{"formula": "RuCo2NiAl4", "sg": "P4/mmm, tetragonal", "case": "+2.4% (100) biaxial strain, out-of-plane dimension fixed", "xc": "PBEsol", "computed electronic band gap [eV]": 0.00}
{"formula": "double perovskite La2FeCoO6", "sg": "R-3, rhombohedral", "case": "uniaxial strain ∥ [0001]: -1.5%", "xc": "SCAN", "computed electronic band gap [eV]": 1.13}
{"formula": "WC (tungsten carbide)", "sg": "P213, cubic", "xc": "PBEsol", "computed electronic band gap [eV]": 0.00, "experiment": "WC (P-6m2): band gap 0 eV (a metal, no gap)"}
{"formula": "C2H2N2O", "sg": "Pnma", "case": "at 3 GPa", "xc": "GW (G₀W₀@HSE06)", "computed electronic band gap [eV]": 7.27}
{"formula": "Ti6ZnSn", "sg": "P4/mmm, tetragonal", "case": "-1.5% (001) biaxial strain", "xc": "r2SCAN", "computed electronic band gap [eV]": 0.00}
{"formula": "Mg2Au5P2", "sg": "P4/mmm, tetragonal", "case": "at the lattice parameters of Mg2Pd5P2", "xc": "MS-B86bl", "computed electronic band gap [eV]": 0.00}
{"formula": "Cu3AuSn6", "sg": "R-3m", "case": "-1% uniaxial strain along [0001]", "xc": "HSE06", "computed electronic band gap [eV]": 0.00}
{"formula": "Sc3HfN4", "sg": "Cmmm", "xc": "LDA", "computed electronic band gap [eV]": 0.00}
{"formula": "K2NiF4-type strontium orthotitanate", "xc": "DSH", "computed electronic band gap [eV]": 4.75, "experiment": "band gap 3.46 eV (K2MgF4-type layered perovskite, powder, diffuse reflectance spectroscopy)"}
{"formula": "C6H4Br2S", "sg": "P21/c", "xc": "RS-DDH", "computed electronic band gap [eV]": 4.62}
{"formula": "ordered Cd0.5Zn0.5S", "sg": "P-4m2, tetragonal", "xc": "GW (G₀W₀@PBE)", "computed electronic band gap [eV]": 2.37}
{"formula": "In6N4PAs", "sg": "P3m1", "case": "-1% biaxial strain in the (0001) plane", "xc": "BLYP", "computed electronic band gap [eV]": 0.00}
{"formula": "Zr3HfSe2Te6", "sg": "P2/m, monoclinic", "case": "+2.4% (010) biaxial strain", "xc": "HSE06", "computed electronic band gap [eV]": 0.00}
{"formula": "In3Al2N2As3", "sg": "Imm2, orthorhombic", "xc": "EV93", "computed electronic band gap [eV]": 0.00}
{"formula": "Pt5Cu7", "sg": "Cm", "case": "-1.5% biaxial strain in the (001) plane", "xc": "PBEsol", "computed electronic band gap [eV]": 0.00}
{"formula": "ordered ZnS0.5Te0.5", "sg": "I-42d, tetragonal", "xc": "GW (G₀W₀@r2SCAN)", "computed electronic band gap [eV]": 2.83, "experiment": "ZnS0.5Te0.5 (alloy): band gap 2.36 eV"}
{"formula": "K3AlF6", "sg": "Fm-3m", "case": "-2% biaxial strain in the (001) plane", "xc": "HSEsol", "computed electronic band gap [eV]": 8.62}
{"formula": "zircon lutetium orthovanadate", "case": "uniaxial strain ∥ [110]: -0.5%", "xc": "DD-PBE0", "computed electronic band gap [eV]": 4.93, "experiment": "unstrained LuVO4 (I41/amd): band gap 3.76 eV (optical absorption)"}
{"formula": "Hf4Ni4BiSb3", "sg": "Fmm2, orthorhombic", "xc": "HSE06+D3(BJ)", "computed electronic band gap [eV]": 0.00}
{"formula": "Ag7Pd2", "sg": "I4/mmm, tetragonal", "xc": "PBEsol", "computed electronic band gap [eV]": 0.00}
{"formula": "V2O5 (vanadium pentoxide)", "sg": "Pmma, orthorhombic", "case": "at the lattice parameters of Ta2O5", "xc": "PBEsol", "computed electronic band gap [eV]": 0.00, "experiment": "unstrained V2O5 (orthorhombic layered (Pmmn)): optical gap 2.38 eV (optical reflectance)"}
{"formula": "Ir3Ni", "sg": "P4/mmm, tetragonal", "case": "at the lattice parameters of Pt3Ni", "xc": "AM05", "computed electronic band gap [eV]": 0.00}
{"formula": "Co2Sn3", "sg": "P-3m1", "xc": "PBEsol", "computed electronic band gap [eV]": 0.00}
{"formula": "SrCa2NP", "sg": "P4/mmm, tetragonal", "xc": "PBEsol+D3(BJ)", "computed electronic band gap [eV]": 0.23}
{"formula": "C2H8IN", "sg": "C2/m", "xc": "HSE06+D3", "computed electronic band gap [eV]": 5.55}
{"formula": "KLiCd3O4", "sg": "Cm, monoclinic", "xc": "HSE06", "computed electronic band gap [eV]": 2.05}
{"formula": "Mg2PbZnTe4", "sg": "Cm, monoclinic", "xc": "vdW-DF-cx", "remark": "doubtful: this method may have relaxed the cell to another structure than the given one", "computed electronic band gap [eV]": 1.18}
{"formula": "W2Nb3Ni", "sg": "Pmmm, orthorhombic", "case": "at the lattice parameters of W2Mo3Ni", "xc": "r2SCAN-L", "computed electronic band gap [eV]": 0.00}
{"formula": "Ga3Al2P4Sb", "sg": "Imm2, orthorhombic", "case": "+4.5% (001) biaxial strain, out-of-plane dimension fixed", "xc": "HSE06", "computed electronic band gap [eV]": 1.39}
{"formula": "CdSn4S5", "sg": "I4/mmm, tetragonal", "xc": "HSE06", "computed electronic band gap [eV]": 0.48}
{"formula": "Cs2NaNF6", "sg": "Fm-3m", "xc": "HSE06", "computed electronic band gap [eV]": 4.22}
{"formula": "K2LiScBr6", "sg": "I4/m, tetragonal", "case": "+1.5% (001) biaxial strain", "xc": "HSE06", "computed electronic band gap [eV]": 4.52}